Computed values

Calculations on Ag2O (Fd-3m) with DFT-HSE06 yield a calculated smallest direct gap of 2.149 eV. In the lab, Ag2O (Pn-3m) shows a band gap of 1.4 eV (direct, approximate).
Calculations on Br2Ca3Fe2O5 (I4/mmm) with r²SCAN+D3(BJ) yield a lattice constant a of 3.856 Å, a lattice constant c of 25.05 Å, a density of 4.205 g/cm³, a mean distance to the nearest neighbour of 2.253 Å, a shortest distance from O to its first shell of neighbours of 1.901 Å and a longest distance from O to its first shell of neighbours of 1.941 Å.
With DFT-PBEsol, we obtain for CuLuO2 (R-3m) (remark: without LO-TO splitting) a top optical phonon of 685 cm⁻¹.
With rSCAN, we obtain for AlCuV (P4/nmm) (remark: doubtful: it includes the strain energy of another functional's geometry) an energy of formation of -0.2 eV per atom.
With DFT-PBEsol, we obtain for AmOCl (P4/nmm) (+0.75% uniaxial strain along [110]) a volume of 17 Å³ per atom. As measured, unstrained AmOCl (P4/nmm) has a volume of 18.08 Å³/atom (diffraction).
With HSE06+D3, we obtain for As2C2F12N2Te4 (P2_1/c) (P = 1 GPa) (remark: doubtful) a hole mass (harmonic mean over directions) of 4.164 m_e.
Calculations on ordered Pb3Zn2Se2Te0.5S2.5 (Pm) (constrained to the Pb6Sn4Se4TeS5 lattice) with DFT-PBEsol yield a calculated band gap of 0.5 eV.
Calculations on BePRb (P6_3/mmc) with MACE-MPA-0 (machine-learned potential) yield a shear modulus (Hill average) of 30.63 GPa, a Young's modulus (Hill average) of 74.72 GPa, an elastic constant C11 of 120.7 GPa, an elastic constant C12 of 21.20 GPa, an elastic constant C13 of 9.06 GPa and an elastic constant C33 of 87.40 GPa.
With DFT-r2SCAN, we obtain for FeRh (I4_1/amd) a density of states within about 0.2 eV of the Fermi level of 0.843 states/eV per atom, a mean Fermi velocity of 3.138 10⁵ m/s, a spin polarisation near the Fermi level of -46.07 % and a largest spin moment on one atom of 3.225 μB. Measurements on FeRh (CsCl structure, Pm-3m) find an ordered moment of 3 μB (for Fe, neutron scattering).
Calculations on Zr2MnIr2RuAl2 (P-4m2) with DFT-HSE06 (remark: doubtful; without LO-TO splitting) yield a top optical phonon of 336 cm⁻¹.
Calculations on Ag2InMgSr12 (Cmmm) with DFT-HSE06 yield a density of states within about 0.4 eV of the Fermi level of 0.764 states/eV per atom.
Calculations on MgNi2 (Pnma) with PET-OMat-S (machine-learned potential) yield a volume of 13 Å³ per atom. In the lab, MgNi2 (P63/mmc) shows a volume of 13.29 Å³/atom (diffraction).
With DFT-PBEsol, we obtain for CoLaZn6 (P4/mmm) (remark: not the ground state) a volume of 17 Å³ per atom.
Calculations on C2PbSeTi4 (P-6m2) with PET-OMat-S (machine-learned potential) yield a lowest optical phonon at the zone centre (negative if imaginary) of 60.26 cm⁻¹.
With DFT-PBEsol, we obtain for O8ScTa2Ti (P2) (constrained to the LuScTa2O8 lattice) a density of states within about 0.4 eV of the Fermi level of 0.351 states/eV per atom, a spin polarisation near the Fermi level of 77.59 % and a largest spin moment on one atom of 0.741 μB.
With DFT-r2SCAN, we obtain for Ni7Pd2 (P-31m) a lattice constant a of 4.440 Å, a lattice constant c of 6.174 Å, a density of 9.823 g/cm³ and a mean distance to the nearest neighbour of 2.466 Å.